## Ag2FeSnS4 (Fmm2, #42)
HSE06 hybrid DFT results
calculated E_gap: 1.45 eV

## Zr2Sn (P63/mmc), on the lattice of Ti2Sn
HSE06 hybrid DFT results
calculated E_gap: 0.00 eV

## Nb3Te2 (I4/mmm, #139), uniaxial strain ∥ [110]: +1.5%
r2SCAN+D3(BJ) results
calculated E_gap: 0.00 eV

## Ga2Al4P5As (P3m1, #156), -4.5% biaxial strain parallel to (0001)
r2SCAN+D3(BJ) results
calculated E_gap: 0.95 eV

## Sc2YAlN4 (Cmm2, #35)
HSE06 hybrid DFT results
calculated E_gap: 1.44 eV

## Hf2CoCu3Al2 (P3m1), +1.6% uniaxial strain along [11-20], other dimensions held
r2SCAN meta-GGA results
calculated E_gap: 0.00 eV

## Zr4N4AtI3 (Amm2, #38)
HSE06+D3(BJ) results
calculated E_gap: 1.72 eV

## Ne (P63/mmc, #194), P = 1.5 GPa
BEEF-vdW results
calculated E_gap: 12.09 eV
observed: Ne (solid, Fm-3m) at ambient pressure: band gap 21.6 eV

## Zr2SnSe6 (P-31m, #162)
DFT-LDA results
calculated E_gap: 0.00 eV

## Cd2Ta3O8 (C2/m, #12), at the lattice parameters of Mg2Ta3O8
HSE06 hybrid DFT results
calculated E_gap: 0.00 eV

## TlTaO4 (P2/c, #13)
DFT (PBEsol) results
calculated E_gap: 2.21 eV

## Mg4MnPd5 (P4/mmm, #123)
HSE06 hybrid DFT results
remark: not the ground state
calculated E_gap: 0.00 eV

## Ag3Cu3P2S8 (P1)
B1WC results
calculated E_gap: 2.33 eV
observed: Ag1.5Cu1.5PS4 (alloy, Pmn21): band gap 2.37 eV (diffuse reflectance)

## 36H-SiC, -2.25% biaxial strain parallel to (0001)
HSE06 hybrid DFT results
remark: doubtful: the cell may not be fully relaxed
calculated E_gap: 2.58 eV
observed: unstrained SiC (4H, P63mc): band gap 3.2 eV (indirect)

## VReSe4 (Cm, #8), P = 2 GPa
HSE06+D3(BJ) results
calculated E_gap: 0.00 eV

## Sc2Al3BN6 (R3, #146), +3% biaxial (0001) strain at constant perpendicular cell length
SOGGA results
calculated E_gap: 2.90 eV

## BeCdZnSe3 (Imm2, #44), uniaxial strain ∥ [010]: -2.4%
DD-r2SCANH results
calculated E_gap: 2.62 eV

## Mg3Zn3S4Se2 (P3m1, #156), uniaxial strain ∥ [1-100]: +1%
DFT-LDA results
calculated E_gap: 1.93 eV

## Cd4Mn6TeS3Se6 (Pm, #6), FM state
HSE06 hybrid DFT results
calculated E_gap: 1.20 eV

## Pb2H3Br (P-3m1, #164)
HSE06 hybrid DFT results
calculated E_gap: 0.00 eV

## AgBi (Cmcm, #63)
DFT-LDA results
calculated E_gap: 0.00 eV
observed: AgBi (phase not stated): band gap 0 eV (a metal, no gap)

## orthorhombic NiGe, under +2.25% shear between [010] and [100]
PBEsol+DMFT results
calculated E_gap: 0.00 eV

## Ba4CaTe5 (R-3m)
DFT-LDA results
calculated E_gap: 1.40 eV

## Hf2Zr2S5Se3 (Pm, #6)
r2SCANh results
calculated E_gap: 1.29 eV